| formula | space group | system | theory | result | measured |
|---|---|---|---|---|---|
| K4As2O7 | P1 | - | PBE | magnetization M 0.00 μB per atom | - |
| CaZn₂N₂ | P-3m1 | - | HSE06 | magnetization M 0.00 μB per atom | - |
| low kalsilite (KAlSiO₄) | - | - | DD-r2SCANH | theoretical VBM–CBM gap 8.93 eV | - |
| UZr₂B₆ | P6/mmm | - | PBE | formation energy -0.87 eV atom⁻¹ | - |
| ordered Sr₀.₅Ca₀.₅HfO₃ | Pmn2₁ | - | r²SCAN | theoretical VBM–CBM gap 4.96 eV | - |
| GdVO4 | I41/amd | - | PBE | maximum on-site magnetic moment 6.83 μB; saturation magnetization 0.00 T; energy by which FM order is favored over the best competing order -2 meV per magnetic atom | - |
| Sr₄Ca₅Al₈ | P-6m2 | - | r²SCAN | mean atomic volume 28.9 Å³/atom | - |
| LiAuS | Fddd | - | r2SCAN+rVV10 | bulk elastic modulus 46 GPa | - |
| CaTiFe₃P₃ | P4/nmm | without spin polarization | r2SCAN+rVV10 | formation energy -0.75 eV atom⁻¹ | - |
| kieserite-type CoSO₄·H₂O | - | - | r2SCAN+U | magnetization M 0.00 μB per atom | - |
| Zr₅GaSn₃ | P6₃/mcm | - | r²SCAN | negative of the reaction energy for F₂ uptake 9.51 eV per molecule; first-step F₂ uptake by mass 25.0 % | - |
| PbO2 | I41/amd | - | HSE06 | theoretical VBM–CBM gap 0.66 eV | PbO2 (β, P42/mnm): optical gap = 1.7 eV |
| Rb₂AuP | Cmcm | - | PBE | magnetization M 0.00 μB per atom | - |
| CsTlO₂ | P6₃/mmc | - | r2SCAN+rVV10 | theoretical min. direct gap 1.58 eV | - |
| KNaSe | Pnma | - | r2SCAN+rVV10 | bulk elastic modulus 25 GPa | - |
| BaCdAsF | P4/nmm | - | r2SCAN+rVV10 | magnetization M 0.00 μB per atom | - |
| CdCr₃O₆ | R3 | - | r²SCAN | magnetization M 0.00 μB per atom | - |
| Tl₃SeF | R3c | - | vdW-DF-cx | theoretical min. direct gap 0.88 eV | - |
| AlPO₄-20 | - | - | G0W0 with the Bethe-Salpeter equation (from r2SCAN) | theoretical G0W0+BSE optical gap 8.14 eV; G0W0-BSE energy of the first direct exciton 8.14 eV; theoretical exciton binding energy included in the optical gap 1.70 eV | AlPO4 (phase not stated): optical gap = 8.1 eV |
| CsHgBr₃ | Pm-3m | - | r2SCAN+rVV10 | mean atomic volume 34.2 Å³/atom | volume = 38.42 Å³/atom (diffraction) |
| MgVO₃ | P-1 | - | PBE | bulk elastic modulus 163 GPa | - |
| ε-MoO₃ | - | - | r2SCAN+D4 | crystallographic density D_x 4.76 g/cm^3; E_compound − E_competing phases 26 meV per atom | MoO3 (Pnma): density = 4.7 g/cm³ (given as relative density) |
| YPaO₄ | P4/mmm | - | HSE06 | theoretical min. direct gap 4.34 eV | - |
| KMnF2 | Pmmm | - | r2SCAN+U | crystallographic density D_x 3.22 g/cm^3; E_compound − E_competing phases 285 meV per atom | - |
| Eu₂TiO₅ | P2₁/m | - | r²SCAN | maximum on-site magnetic moment 5.99 μB; saturation magnetization 1.25 T; energy by which FM order is favored over the best competing order 2 meV per magnetic atom | - |
| SrCrF4 | I4/mcm | - | r2SCAN+U | crystallographic density D_x 4.07 g/cm^3; E_compound − E_competing phases -6 meV per atom | SrCrF4 (I-4c2): density = 4.11 g/cm³ (direct density measurement) |
| CrP₂O₇ | P2₁ | - | r²SCAN | crystallographic density D_x 3.04 g/cm^3; E_compound − E_competing phases 10 meV per atom; crystal binding energy relative to isolated atoms 5.27 eV atom⁻¹ | - |
| Ag₂TiBr₆ | R3 | - | HSE06 | theoretical VBM–CBM gap 1.83 eV | - |
| ScTa₄N₅ | P6₃/mmc | - | r²SCAN | formation energy -1.54 eV atom⁻¹ | - |
| Rb₂UO₄ | I4/mmm | - | r²SCAN | theoretical min. direct gap 2.20 eV | - |
| Sm3InC | Pm-3m | - | r²SCAN | mean atomic volume 25.8 Å³/atom | - |
| Cs₄CoO₄ | I-42m | - | PBE | formation energy -1.18 eV atom⁻¹ | - |